ZrW2O8 [Pmn21], Hf substituting for Zr, 1 in 4; r²SCANh; calculated largest eigenvalue gap in the neighborhood of the Fermi level: 4.818 eV; calculated energy of the lowest unoccupied state relative to the highest occupied state: 4.818 eV; vs experiment: undoped ZrW2O8 (P213): band gap = 4.0 eV (powder)
trigonal Zn2Cd6Se5Te3 [P3m1, trigonal], Sb_Se (site 2 of 5), 1 out of 15; HSE06 hybrid DFT (remark: doubtful); calculated largest eigenvalue gap in the neighborhood of the Fermi level: 0.929 eV; total magnetic moment per cell: 0.000 μ_B; largest single-site spin moment (m_max): 0.000 μ_B
tetragonal HfSrO3; GW (G0W0 from r²SCAN); calculated largest eigenvalue gap in the neighborhood of the Fermi level: 5.995 eV; calculated energy of the lowest unoccupied state relative to the highest occupied state: 5.995 eV; vs experiment: HfSrO3 (cubic perovskite, Pm-3m): band gap = 6.1 eV
Ga8P3As5 [P2]; HISS; calculated largest eigenvalue gap in the neighborhood of the Fermi level: 2.283 eV; calculated energy of the lowest unoccupied state relative to the highest occupied state: 2.283 eV
R-phase FeBiO3, Ni_Fe, 1 out of 6; r2SCAN meta-GGA; calculated largest eigenvalue gap in the neighborhood of the Fermi level: 1.317 eV; calculated energy of the lowest unoccupied state relative to the highest occupied state: 0.000 eV
orthorhombic SrO2 [Cmcm, orthorhombic]; HLE17; calculated largest eigenvalue gap in the neighborhood of the Fermi level: 3.732 eV; calculated energy of the lowest unoccupied state relative to the highest occupied state: 3.732 eV
triclinic VPb2O2F5 [P-1, triclinic], Al_Pb (site 1 of 2), 1 out of 8; HISS; calculated largest eigenvalue gap in the neighborhood of the Fermi level: 4.278 eV; calculated energy of the lowest unoccupied state relative to the highest occupied state: 4.278 eV; total magnetic moment per cell: 1 μ_B; largest single-site spin moment (m_max): 0.801 μ_B
triclinic CdRbGeAs2 [P-1, triclinic]; mBJ; calculated largest eigenvalue gap in the neighborhood of the Fermi level: 1.362 eV; calculated energy of the lowest unoccupied state relative to the highest occupied state: 1.362 eV
monoclinic ZrY2O5 [C2/c, monoclinic], N_O (site 3 of 3), 1 out of 20; DFT (PBEsol) (remark: doubtful); calculated largest eigenvalue gap in the neighborhood of the Fermi level: 2.902 eV
monoclinic Ga4TeS3 [Cm, monoclinic], Se_S (site 1 of 3), 1 out of 12; HSE06+D3(BJ); calculated largest eigenvalue gap in the neighborhood of the Fermi level: 1.875 eV; calculated energy of the lowest unoccupied state relative to the highest occupied state: 1.875 eV
rhombohedral Al2Fe3W2 [R3m, rhombohedral]; CAM-B3LYP (remark: doubtful); calculated largest eigenvalue gap in the neighborhood of the Fermi level: 2.714 eV; calculated energy of the lowest unoccupied state relative to the highest occupied state: 2.714 eV
wurtz-stannite GaCd2AgS4, Al_Ga, 1 out of 4; HSE06 hybrid DFT; calculated largest eigenvalue gap in the neighborhood of the Fermi level: 2.314 eV; calculated energy of the lowest unoccupied state relative to the highest occupied state: 2.314 eV; vs experiment: undoped GaCd2AgS4 (Pmn21): band gap = 2.15 eV (300 K)
orthorhombic PbMgKCs [Ama2, orthorhombic], Na_K, 1 out of 8; evGW0@r²SCAN; calculated largest eigenvalue gap in the neighborhood of the Fermi level: 0.260 eV; calculated energy of the lowest unoccupied state relative to the highest occupied state: 0.260 eV
scheelite VLuO4; DD-RSH-CAM; calculated largest eigenvalue gap in the neighborhood of the Fermi level: 5.539 eV; calculated energy of the lowest unoccupied state relative to the highest occupied state: 5.539 eV; vs experiment: VLuO4 (I41/amd): band gap = 3.8 eV (single crystal)
orthorhombic Zn3HgO4 [Pmn2_1, orthorhombic], Se_O (site 2 of 3), 1 out of 16; M06-2X (remark: doubtful); calculated largest eigenvalue gap in the neighborhood of the Fermi level: 4.059 eV; calculated energy of the lowest unoccupied state relative to the highest occupied state: 4.059 eV
beta-Si3N4 [P6_3/m, hexagonal], Va_N^{0} (site 1 of 2), calculated in a cell of 28 atoms; r2SCAN meta-GGA; calculated largest eigenvalue gap in the neighborhood of the Fermi level: 2.537 eV; calculated energy of the lowest unoccupied state relative to the highest occupied state: 0.000 eV; vs experiment: undoped Si3N4 (amorphous): band gap = 5.0 eV (298 K)